Calculated properties

Calculations on In7Al in Fm-3m with r2SCAN yield a volume of 25.1 Å³ per atom. Calculations on zinc blende BeTe with MS1 yield a volume of 22.5 Å³ per atom. With PET-MAD-S 1.6 (machine-learned potential), we obtain for Cd4ZnSeTe4 in I-4m2 (-2.25% biaxial strain in the (001) plane) a volume of 31.9 Å³ per atom. In experiments on unstrained V2O5 (Pmmn), the volume is 12.65 Å³/atom (diffraction). Calculations on beta-V2O5 in P21/m (-1.2% uniaxial strain along [100]) with r2SCAN+D3(BJ) yield a volume of 11.1 Å³ per atom.